DFT results

formula; space group; theory; remark; longitudinal wave speed cL in a polycrystal [km s⁻¹]; polycrystalline shear wave velocity [km s⁻¹]; θD from elastic constants [K]; measured
pyrite-type PtAs2; -; PET-OMat-S (machine-learned potential); -; 4.863; 2.750; 343.9; Debye temperature = 325 K (approximate)
Sc2AsPO8; I-4m2; DFT (PBEsol); -; 8.018; 4.318; 644.3; -
RuRh2Al3; P-3m1; DFT (PBE); -; 6.697; 3.836; 533.4; -
3C-SiC; -; DFT (PBEsol); -; 12.11; 7.609; 1143; "longitudinal speed of sound = 11.2 km/s (cubic), Debye temperature = 1200 K (3C); SiC (phase not stated): transverse speed of sound = 7.27 km/s"
CdMg3SeTe2S; Pmm2; DFT (PBEsol); -; 3.972; 1.865; 203.7; -
SrCaZn4P4; C2/m; DFT (PBEsol); -; 5.503; 3.226; 397.5; -
cubic SnO2; Pa-3; r2SCAN+rVV10; -; 7.254; 3.993; 595.0; SnO2 (P42/mnm): longitudinal speed of sound = 7.046 km/s (single crystal, Voigt-Reuss-Hill average of ultrasonic elastic constants), transverse speed of sound = 3.75 km/s (polycrystal, ultrasonic), Debye temperature = 555 K (single crystal, from elastic constants, from ultrasonic elastic constants)
In6SbAs4P; Cm; MACE-MPA-0+D3(BJ) (machine-learned potential); -; 3.982; 1.998; 217.1; -
In2Al5GaAs5N3; Pm; PET-MAD-S 1.6 (machine-learned potential); -; 5.658; 3.160; 396.4; -
B1 BaO; -; DFT (PBE); -; 4.445; 2.448; 291.5; longitudinal speed of sound = 4.489 km/s (rock salt, 280 K, adiabatic, Hill average of single-crystal constants, ultrasonic pulse), transverse speed of sound = 2.43 km/s (rock salt, polycrystal), Debye temperature = 291 K (NaCl type, from elastic constants)
In4Ga2As5P; Cm; MACE-MPA-0 (machine-learned potential); -; 4.197; 2.201; 244.0; -
MgCd2ZnS3O; Pm; DFT (PBE); -; 4.052; 1.990; 237.8; -
InGa3AlP2As3; Cm; PET-OMAD-S (machine-learned potential); -; 4.955; 2.764; 323.7; -
GaB3P4; P-43m; PET-MAD-S 1.6 (machine-learned potential); -; 9.162; 5.692; 782.6; -
cuprite (Cu2O); -; optB88-vdW; -; 4.464; 0.803; 115.4; longitudinal speed of sound = 4.5 km/s (single crystal), Debye temperature = 188 K
Sc2GaAl3N6; Cm; DFT (PBEsol); -; 8.398; 4.302; 629.4; -
Fe3Ru; Pm-3m; DFT (PBEsol); doubtful; 7.372; 4.167; 624.2; -
InP; -; PBEsol+D3; -; 4.804; 2.549; 290.7; longitudinal speed of sound = 5.13 km/s (zincblende, 300 K), transverse speed of sound = 3.1 km/s, Debye temperature = 321 K (zincblende, 300 K)
In2Ga4As5P; Cm; SevenNet-l3i5 (machine-learned potential); -; 4.366; 2.428; 274.9; -
γ-CuBr; -; GFN1-xTB (tight binding); -; 3.703; 1.552; 180.0; longitudinal speed of sound = 3.33 km/s (single crystal, low temperature, resonant Brillouin scattering), Debye temperature = 207 K (300 K)
AlGaBP3; Pm; SevenNet-0+D3(BJ) (machine-learned potential); -; 6.644; 3.273; 426.1; -
In2Ga3As3N2; C2; PET-MAD-S 1.6 (machine-learned potential); -; 5.031; 2.824; 348.6; -
coloradoite (HgTe); -; PBE+D4; doubtful; 2.632; 1.129; 115.3; longitudinal speed of sound = 2.76 km/s (298 K), Debye temperature = 141 K (from elastic constants, from ultrasonic elastic constants)
zinc blende Si0.5Ge0.5; -; DFT (r2SCAN); -; 6.595; 4.049; 480.0; -
cubic perovskite SrSnO3; -; PET-OMat-S (machine-learned potential); -; 6.513; 3.777; 519.0; -
GaAs; -; revPBE; -; 4.541; 2.740; 310.7; longitudinal speed of sound = 5.24 km/s, transverse speed of sound = 3.35 km/s (300 K), Debye temperature = 360 K (effective value at 300 K)
zinc-blende AlAs; F-43m; PET-OMAD-S (machine-learned potential); -; 5.611; 3.147; 367.2; longitudinal speed of sound = 5.7 km/s (approximate, derived from GaAs/AlAs superlattice line frequencies with elastic model, along growth axis, Raman folded acoustic phonons), Debye temperature = 417 K (sphalerite)
rock-salt SrSe; Fm-3m; DFT (PBEsol); -; 4.268; 2.511; 267.1; -
Hf2SnGeO8; Immm; DFT (LDA); -; 6.709; 3.565; 527.8; -
RbCdBr3; Pm-3m; rev-vdW-DF2; -; 3.245; 1.732; 178.4; -
In2Al2GaAs4Sb; Cm; PET-OMAD-S (machine-learned potential); -; 4.386; 2.410; 269.7; -
Si; -; PET-MAD-S 1.6 (machine-learned potential); -; 8.355; 4.922; 596.5; longitudinal speed of sound = 9101 m/s, transverse speed of sound = 5.34 km/s, Debye temperature = 625 K (diamond, mean value)